compound & space group & case & functional & remark & result & experiment \\
\hline
ZrCl$_{3}$ (zirconium trichloride) & No. 193 & +2% biaxial strain in the (11-20) plane, other dimensions held & PBE+D3(BJ) & doubtful & average DOS within approximately ±0.2 eV of the Fermi level 0.408 states/eV per atom & - \\
Al$_{2}$Ga$_{2}$ScN$_{5}$ & No. 160 & - & GGA-PBE & - & volume per atom 12 Å³/atom & - \\
MnFe3 & C2/m & +1% biaxial strain in the (001) plane & GGA-PBE & doubtful & maximum first-shell bond length around iron 2.544 Å; ε$_{⊥}$ (normal to the (001) plane) -0.481 % & - \\
α-silicon nitride & No. 159 & - & TPSS & - & calculated minimum vertical band gap 4.777 eV & optical gap = 5.6 eV (powder, diffuse reflectance edge) \\
AlV$_{6}$Sb & No. 200 & +1.5% biaxial strain in the (111) plane & GGA-PBE & - & average DOS within approximately ±0.2 eV of the Fermi level 1.462 states/eV per atom; strain-induced change in total energy 1.670 meV per atom; mean in-plane stress (negative in compression) 1.958 GPa & - \\
InScO$_{3}$ & No. 161 & on the lattice of ScBiO3 & GGA-PBE & - & mean distance between the indium site and the 6 closest atoms 2.310 Å & - \\
RbCl & Pm-3m & - & GGA-PBEsol & - & electron band mass 0.36 m0 & RbCl (Fm-3m): electron mass = 1.03 m_e (polaron mass, cyclotron resonance) \\
fcc nickel & - & no spin & LDA & - & relative energy E$_{rel}$ (FM-initialized state taken as zero) 39.86 meV per Ni atom & - \\
PtNa$_{2}$ & No. 194 & - & GGA-PBEsol & - & average distance from each atom to its closest neighbor 2.881 Å; lattice constant a 4.882 Å; unit-cell parameter c 6.010 Å; average distance from the Na site to its first coordination shell 3.106 Å & - \\
Bi$_{2}$Ag$_{3}$Ni$_{3}$ & No. 6 & - & GGA-PBEsol & - & formation enthalpy 0.2 eV/atom & - \\
Ga$_{3}$Al$_{2}$P$_{5}$ & No. 160 & - & GGA-PBEsol & - & formation enthalpy -0.5 eV/atom & - \\
NiCo$_{5}$Fe$_{6}$ & No. 47 & - & LDA & - & average DOS within approximately ±0.4 eV of the Fermi level 1.048 states/eV per atom; spin polarization ratio near the Fermi energy -63.58 %; maximum spin magnetic moment on a single atom 2.685 μB & - \\
ZnCdS$_{2}$ & No. 156 & - & PBE+D3(BJ) & - & volume per atom 22 Å³/atom & - \\
CaSrO$_{2}$ & No. 62 & - & rigid-ion Morse (force field) & - & volume per atom 16 Å³/atom & - \\
Sn$_{2}$ReMoS$_{8}$ & No. 25 & - & rev-vdW-DF2 & - & lattice constant a 3.320 Å; unit-cell parameter b 11.95 Å; unit-cell parameter c 6.268 Å; crystal density 5.182 g/cm3; average distance from each atom to its closest neighbor 2.445 Å; min. Re–1NN distance 2.388 Å & - \\
SnGe$_{2}$Si$_{2}$ & No. 8 & +1.5% biaxial strain in the (001) plane, other dimensions held & GGA-PBEsol & - & calculated band gap 0.2 eV & - \\
WTaN$_{2}$ & No. 156 & +4.5% biaxial strain in the (0001) plane & GGA-PBE & - & average DOS within approximately ±0.2 eV of the Fermi level 0.618 states/eV per atom; mean Fermi speed 3.350 10⁵ m/s; strain-induced change in total energy 35.90 meV per atom; mean in-plane stress (negative in compression) 9.529 GPa & - \\
GeBi3SbTe7 & P3m1 & - & r2SCAN+rVV10 & - & volume per atom 33 Å³/atom & - \\
HfWCSi & No. 160 & - & r²SCAN & doubtful & average DOS within approximately ±0.2 eV of the Fermi level 0.237 states/eV per atom & - \\
Mn6AuZnN2 & P4/mmm & - & LDA & - & calculated band gap 0.0 eV & - \\
alpha-quartz silica & - & - & BKS (force field) & - & energy difference ΔE with respect to the P6322 phase -83.25 meV per atom & - \\
CuNi$_{3}$ & No. 139 & - & SevenNet-0 (machine-learned potential) & - & formation enthalpy 0.0 eV/atom & - \\
Ga$_{2}$Y & No. 191 & -1.5% uniaxial strain along [0001] & r²SCAN & doubtful: two programs disagree under PBEsol & σ (uniaxial, tension positive) -1.840 GPa & - \\
GeSi3C4 & P3m1 & +0.75% uniaxial strain along [0001] & HSE06@PBE & - & calculated minimum vertical band gap 4.347 eV & - \\
CoPtPdNi & Pmmm & - & GGA-PBE & - & volume per atom 13 Å³/atom & - \\
SiGe$_{5}$N$_{8}$ & No. 6 & +1.5% biaxial strain in the (001) plane, other dimensions held & r²SCAN & doubtful & hole effective mass m$_{h}$* harmonically averaged over directions 1.584 m0 & - \\
ZrO2 & P42/nmc & +3% shear strain between [001] and [100] & GGA-PBE & without LO-TO splitting & highest Γ-point phonon frequency 624 cm⁻¹ & unstrained ZrO2 (tetragonal, P42/nmc): highest zone-centre phonon = 648 cm⁻¹ (powder, Raman spectroscopy) \\
GaSc$_{3}$As$_{4}$ & No. 156 & - & r²SCAN & - & C$_{44}$ 22.32 GPa; Voigt-Reuss-Hill Poisson ratio ν$_{VRH}$ 0.394 & - \\
Mo4S7Se & P3m1 & -4.5% biaxial strain in the (0001) plane & PBE+D3(BJ) & - & calculated band gap 0.8 eV & - \\
WS$_{2}$ (tungsten disulfide) & - & 2D sheet, +2% biaxial strain in its plane & GGA-PBE & - & ionization potential (IP) 5.6 eV & - \\
FeMnSi & No. 194 & on the lattice of MnFeGe & GGA-PBEsol & - & net magnetization 0.9 μB per atom & - \\
GaBN$_{2}$ & No. 115 & - & LDA & - & calculated minimum vertical band gap 3.452 eV & - \\